Computed values

Within PET-OMat-S (machine-learned potential), Ta2Ti2Mo5 in Fmm2 is found to have a S-wave velocity of the polycrystalline material of 2.159 km s⁻¹ and a Debye temperature (elastic) of 285.9 K.
Ta3TiCu6Ga2 in Cm was studied in PET-OMat-S (machine-learned potential), where its bulk modulus K equals 137 GPa.
Within MACE-MPA-0 (machine-learned potential), I₆KRbSn in #7 is found to have a G_H of 2.13 GPa, a modulus of elasticity (Hill average) of 5.89 GPa, a frequency of the highest optical mode at Γ in the computed cell of 144.5 cm^-1, a formation energy referenced to the P21/c phases of K₂SnI₆ and Rb₂SnI₆ of 0.788 meV per atom, a Poisson's ratio ν_H in the Hill approximation of 0.383 and a speed of sound (longitudinal, polycrystalline) of 1.660 km s⁻¹.
Within B3PW91, γ-dinickel orthosilicate is found to have a calculated largest gap near E_F of 4.458 eV, a calculated electronic gap between occupied and empty levels of 4.458 eV and a maximum local spin moment of 1.688 μB. In experiments on Ni2SiO4 (Pnma), the ordered moment is 2.03 μB (for Ni, 2 K, neutron powder diffraction).
Within HISS, As₂BaMnO₈ in #12 (remark: not the ground state) is found to have a maximum local spin moment of 2.753 μB.
Ni substituting for Zn (site 4 of 4) in Cd3Zn4O7 in Cm (1 in 8) was studied in DFT-r2SCAN, where its total magnetization of the cell equals 2.056 μB and its maximum local spin moment equals 1.648 μB.
Nb_Sr in cubic perovskite strontium ferrate(IV) in #221 (1/8 substitution) was studied in DFT-HSE06 (remark: doubtful: the cell isn't fully relaxed), where its density of states within about 0.4 eV of the Fermi energy equals 0.044 states/eV per atom, its spin polarization around the Fermi energy equals 99.86 %, its total magnetization of the cell equals 35 μB and its maximum local spin moment equals 4.049 μB.
Al₃GaV₈ in #71 was studied in PET-MAD-S 1.6 (machine-learned potential), where its bulk modulus K equals 147 GPa.
Mo₂TaTi in #99 was studied in DFT-PBEsol (remark: without LO-TO splitting), where its ω_max(Γ) equals 281 cm^-1.
Within HSE03, PdAgSn2 in P-3m1 is found to have a calculated energy band gap of 0.00 eV.
Within DFT-HSE06, Va_Sr× in Ca₂PtSr in #62 (32 atoms per supercell) is found to have a calculated electronic gap between occupied and empty levels of 0.000 eV.
Within DFT (LDA), Au substituting for Ni in Sc2RuNi in P4/mmm (1 in 8) is found to have a density of states within about 0.4 eV of the Fermi energy of 0.469 states/eV per atom.
W3Mo3Al2 in Pmm2 was studied in EAM (force field), where its G_H equals 112.3 GPa, its modulus of elasticity (Hill average) equals 294.7 GPa, its Poisson's ratio ν_H in the Hill approximation equals 0.312, its speed of sound (longitudinal, polycrystalline) equals 6.065 km s⁻¹, its S-wave velocity of the polycrystalline material equals 3.170 km s⁻¹ and its Debye temperature (elastic) equals 413.9 K.
Within DFT-r2SCAN, As_Te (site 2 of 7) in Cd₂Hg₂Te₇Zn₃ in #8 (1/21 substitution) is found to have a calculated electronic gap between occupied and empty levels of 0.000 eV.
Ag₂Cu₄Pt in #160 was studied in MACE-MPA-0 (machine-learned potential), where its elastic modulus C44 equals 33.58 GPa, its Poisson's ratio ν_H in the Hill approximation equals 0.347, its speed of sound (longitudinal, polycrystalline) equals 4.095 km s⁻¹, its S-wave velocity of the polycrystalline material equals 1.980 km s⁻¹ and its Debye temperature (elastic) equals 272.2 K.
Within rVV10, diphosphorus trisulfide in #31 is found to have an effective mass of electrons of 1.27 m₀.